r2SCAN gives Co1 Hf1 Si2 Zr1 [#119] an average volume per atom of 16.7 Å³ per atom. r2SCAN predicts that La2P [I4/mmm] (-2.25% biaxial strain in the (001) plane) has an average volume per atom of 26.5 Å³ per atom. PET-OMat-S (machine-learned potential) gives V5CoSi2 [P-4m2] an average volume per atom of 12.6 Å³ per atom. SOGGA11 gives V2Pd3Zn [P4/mmm] an average volume per atom of 14.6 Å³ per atom. r2SCAN gives Mg2In3MnS8 [R-3m] (at 0.5 GPa) an average volume per atom of 21.6 Å³ per atom. PET-MAD-S 1.6+D3(BJ) (machine-learned potential) gives ordered Sn0.5Ge0.5Si2N4 [#6] (-0.5% uniaxial strain along [100]) an average volume per atom of 11.5 Å³ per atom. r2SCAN+D3(BJ) predicts that C6H7NTe3 [#11] has an average volume per atom of 14.7 Å³ per atom. r2SCAN+D4 predicts that C14H10B2Cl4O4 [P-1] has an average volume per atom of 12.0 Å³ per atom. Experimentally, Eu1 Mg5 (P63/mmc) has a volume of 28.07 Å³/atom (diffraction). HSE06 predicts that Eu1 Mg5 [#65] (remark: not the ground state) has an average volume per atom of 26.3 Å³ per atom. optPBE-vdW predicts that C1 Ge4 Si1 Sn4 [#1] (+1% biaxial strain in the (001) plane) has an average volume per atom of 25.4 Å³ per atom. r2SCAN+D3(BJ) predicts that GaAlP2 [P63mc] has an average volume per atom of 19.4 Å³ per atom. r2SCAN predicts that ordered Hg0.6Zn0.4Se [#160] has an average volume per atom of 26.8 Å³ per atom.